Calculated properties

r2SCAN predicts that Ti2TaW5 (space group #12) (+1.5% biaxial strain in the (001) plane) has a distance from tantalum to the furthest atom in its first coordination sphere of 2.805 Å and an out-of-plane strain normal to (001) of -1.752 %.

r2SCAN gives Al3GaS4Se2 (space group Cm) an electron effective mass of 0.47 m_0.

r2SCAN+D3(BJ) predicts that ZrPtSSe3 (space group #156) (+2.25% biaxial strain in the (0001) plane, other dimensions held) (remark: without LO-TO splitting) has a highest optical phonon frequency at Γ of 304 cm^-1.

PBEsol gives MgZn2S3 (space group P3m1) (-0.5% biaxial strain in the (0001) plane) a cell volume per atom of 20 Å³/atom.

HSE06 gives K4ZnSb2 (space group R-3m) (+1% biaxial strain in the (10-10) plane) a calculated Eg^dir of 1.436 eV, a strain energy Es of 0.854 meV atom⁻¹ and a ⟨σ∥⟩ (tension positive) of 0.304 GPa.

rVV10 predicts that Mo2CrS2Se4 (space group P3m1) (remark: not the ground state; doubtful) has a cell volume per atom of 20 Å³/atom.

r2SCAN0 gives Be2Zn3S4Se (space group #119) (+2.4% shear strain between [100] and [001]) a calculated Eg^dir of 4.873 eV.

HSE06 gives MgCuP (space group #129) a cell volume per atom of 15 Å³/atom.

r2SCAN gives Rb2HfCl2Br4 (space group #12) a low-frequency dielectric constant of 7.

PBEsol predicts that SrZn2F6 (space group #162) (+1% uniaxial strain along [1-100]) has a low-frequency dielectric constant of 8.

PBEsol gives BaAgBiSeS2 (space group #6) a polycrystalline shear wave velocity of 1.887 km/s and a θD from the mean sound velocity of 210.4 K.

PBEsol gives Sr2AuAl7 (space group #115) a resistivity ρ at 300 K of 19 μΩ cm.

r2SCAN+D3(BJ)-ATM gives wurtz-stannite Cu2ZnSiS4 (+0.75% uniaxial strain along [001]) a mean electronic dielectric constant ε∞ of 6.699 and an orientationally averaged refractive index in the long-wavelength limit of 2.588.

HSE06 predicts that ordered Ba0.5Sr0.5CuGa (space group #164) has a bulk modulus B0 of 39 GPa.

r2SCAN gives CdZn2SSe2 (space group #8) (+3% uniaxial strain along [100]) a minimum optical phonon frequency ω_min at the Γ point (imaginary modes negative) of 55.31 cm^-1, a mean electronic dielectric constant ε∞ of 6.200 and an orientationally averaged refractive index in the long-wavelength limit of 2.490.

PBEsol gives Mn2NiAl3 (space group #123) a minimum optical phonon frequency ω_min at the Γ point (imaginary modes negative) of 147.3 cm^-1.

r2SCAN gives ilmenite NiTiO3 (space group R-3) (+4.5% uniaxial strain along [1-100]) (remark: not the ground state) a maximum spin magnetic moment on a single atom of 1.658 Bohr magnetons, a strain energy Es of 14.78 meV atom⁻¹ and a uniaxial stress (+ tensile, − compressive) of 10.52 GPa. In experiments on unstrained NiTiO3 (R-3), the ordered moment is 2.25 μB (powder, for Ni, neutron diffraction).

PBEsol predicts that MgLaCuP2 (space group #156) (-1.6% biaxial strain in the (11-20) plane) has a minimum optical phonon frequency ω_min at the Γ point (imaginary modes negative) of 102.1 cm^-1.

r2SCAN predicts that Ti6CN5 (space group #162) has a 300 K lattice-scattering resistivity in the basal plane of 31.58 μΩ cm, a phonon-limited electrical resistivity ρc at 300 K of 20.75 μΩ cm, an EPC constant λ of 0.449 and an electronic MFP λe (T = 300 K) of 6.579 nm.

MACE-MPA-0 (machine-learned potential) predicts that CoNi5 (space group #123) (-0.8% uniaxial strain along [110]) has a minimum optical phonon frequency ω_min at the Γ point (imaginary modes negative) of 109.0 cm^-1.

SCAN gives Sr6STeSe4 (space group C2/m) (on the lattice of Ba6STeSe4) a calculated Eg^dir of 2.781 eV.

mBEEF predicts that Na3TeF (space group Pm-3m) (-1.6% biaxial strain in the (001) plane) has a strain energy Es of 2.801 meV atom⁻¹ and a ⟨σ∥⟩ (tension positive) of -1.133 GPa.

LDA predicts that VMo (space group Pm-3m) (1 + 1 superlattice) has a bulk modulus B0 of 259 GPa.

PBE0 predicts that ordered CdSe0.5Te0.5 (space group #122) has a calculated Eg^dir of 2.000 eV.